DFT results

Task: estimate the WC result for K2SF2Cl4 (space group I4/mmm) (in the K2SeF2Cl4 lattice).
Answer: m_e* 0.97 mₑ

Q: What does GGA-PBEsol give for FeCo2Ni (space group I-4m2) (-1.6% (001) biaxial strain)?
A: The net magnetization is 1.57 μB/atom.

Q: What does r²SCAN give for Mg3La3Pt2Li (space group P-62m)?
A: The electronic DOS in a window of about ±0.2 eV centered on the Fermi energy is 0.699 states/eV per atom.

Q: What does MACE-MPA-0 (machine-learned potential) give for TaWMo4CuIr (space group Pmm2) (+1% (010) biaxial strain)?
A: The strain energy E_s is 4.644 meV per atom and the average in-plane stress (tensile positive) is 4.703 GPa.

Task: estimate the r²SCAN result for Ca2Cd3Cu2 (space group C2/m) ((001)-plane biaxial strain: +1.6%, cell clamped out of plane).
Answer: average nearest-neighbor distance 2.799 Å, shortest Cd–neighbor distance in the first coordination shell 2.703 Å and longest Cd bond length in the first coordination shell 3.460 Å

Q: What does PET-MAD-S 1.6 (machine-learned potential) give for In3Ga3P5As (space group P3m1) ([1-100] axis strained uniaxially by +1%)?
A: The average volume per atom is 23.5 Å^3/atom.

Q: What does GGA-PBEsol give for Mg2PdO3 (space group Immm) (sheared by +4.5% between the [100] and [010] axes)?
A: The computed band gap E_g is 0.00 eV.

Q: What does GGA-PBEsol give for CoPtSi4 (space group P4/mmm) (remark: without LO-TO splitting)?
A: The highest Γ-point phonon frequency is 419 cm^-1.

Task: estimate the GGA-PBEsol result for Zn2Si2P3Bi (space group C2).
Answer: lowest zone-center optical phonon frequency (negative if imaginary) 68.67 cm^-1

Task: estimate the GGA-PBEsol result for BaFeSeO6 (space group C2) (FM configuration).
Answer: average volume per atom 13.4 Å^3/atom

Q: What does r²SCAN give for CsLaTi2O6 (space group P4/mmm)?
A: The average volume per atom is 12.6 Å^3/atom.

Q: What does BLYP give for Co2AlSn2 (space group P-3m1) (+2% (10-10) biaxial strain)?
A: The electronic DOS in a window of about ±0.2 eV centered on the Fermi energy is 0.502 states/eV per atom, the strain energy E_s is 5.720 meV per atom and the average in-plane stress (tensile positive) is 2.652 GPa.

Task: estimate the GGA-PBEsol result for Ag2Co3 (space group I4/mmm).
Answer: net magnetization 0.99 μB/atom

Q: What does PET-OMat-S (machine-learned potential) give for Zn4Pd6SnPb (space group C2/m)?
A: The average volume per atom is 16.3 Å^3/atom.

Q: What does r²SCAN give for Zr2PdAu3Al2 (space group P3m1)?
A: The mass per unit volume is 10.70 g/cm^3, the average nearest-neighbor distance is 2.691 Å, the lattice parameter along the a axis is 4.405 Å, the unit-cell parameter c is 8.620 Å and the average distance from the Au site to its 11 nearest neighbors is 2.852 Å.

Q: What does r²SCAN give for CrCo2 (space group Pnma)?
A: The formation enthalpy is 0.29 eV/atom.

Q: What does MACE-MPA-0 (machine-learned potential) give for Bi2RuCoO6 (space group C2/m)?
A: The average volume per atom is 13.0 Å^3/atom.

Task: estimate the LDA result for TiCuB (space group P-3m1) (+3% biaxial strain in the (0001) plane) (remark: doubtful: the average over energy may be far from the value at the Fermi level itself, and can even change the other way).
Answer: electronic DOS in a window of about ±0.2 eV centered on the Fermi energy 0.441 states/eV per atom

Task: estimate the r²SCAN result for Si7Ge2Sn5 (space group R3m) (at 1 GPa).
Answer: volumetric change -1.430 %

Q: What does GGA-PBEsol give for Ag3Pd5 (space group Imm2)?
A: The electronic DOS in a window of about ±0.2 eV centered on the Fermi energy is 0.912 states/eV per atom.

Task: estimate the LDA result for Au4In3Sb (space group P2/c).
Answer: computed band gap E_g 0.00 eV

Task: estimate the BEEF-vdW result for VW8 (space group I4/mmm).
Answer: formation enthalpy -0.04 eV/atom

Q: What does PET-OMat-S (machine-learned potential) give for Sc5Ir6Al (space group Immm)?
A: The formation enthalpy is -0.99 eV/atom.

Task: estimate the RPA@r2SCAN result for AuCu3 (space group Pmm2).
Answer: formation enthalpy -0.02 eV/atom
Measurements on AuCu3 (Pm-3m) find a formation enthalpy of -29 kJ/mol (320 K).

Task: estimate the r²SCAN result for WO3 (space group Pbcn) (at 12 GPa).
Answer: average volume per atom 11.7 Å^3/atom
Experiment gives WO3 (P21/c) at ambient pressure a volume of 13.22 Å³/atom (diffraction).

Task: estimate the SOGGA result for MgHg2Zn2S5 (space group C222_1).
Answer: average volume per atom 22.0 Å^3/atom

Q: What does r²SCAN give for PdCoNi4 (space group Pmmm)?
A: The formation enthalpy is 0.02 eV/atom.

Task: estimate the BEEF-vdW result for La6Co2Pd (space group P-31c).
Answer: electronic DOS in a window of about ±0.4 eV centered on the Fermi energy 1.214 states/eV per atom and relative energy taking the P-31m atomic ordering with 67% unlike-species pairs as zero -3.133 meV per atom

Task: estimate the EAM (force field) result for Au3Cu (space group I4/mmm).
Answer: average volume per atom 15.7 Å^3/atom
In the lab, Au3Cu (Pm-3m) shows a volume of 15.76 Å³/atom (diffraction).

Task: estimate the LDA result for LiCu3ZrTe4 (space group P-43m).
Answer: E_onset (α = 10 μm⁻¹) 2.000 eV, 589 nm reflectivity 40.49 %, real refractive index (589 nm) 4.344, absorption index k at 589 nm 0.801, real refractive index (193 nm) 1.857 and absorption index k at 193 nm 2.058

Q: What does HISS give for Mn2AlB2 MAB phase?
A: The computed band gap E_g is 0.00 eV.
When it is measured, the band gap is 0 eV (metallic, no gap).

Task: estimate the r2SCAN+D3(BJ) result for AsS (space group P6_3mc).
Answer: mass per unit volume 3.687 g/cm^3, average nearest-neighbor distance 2.227 Å, lattice parameter along the a axis 4.664 Å, unit-cell parameter c 5.115 Å and shortest distance between arsenic and a neighbouring atom 2.227 Å
As measured, AsS (red, monoclinic (realgar), P21/c) has a density of 3.51 g/cm³.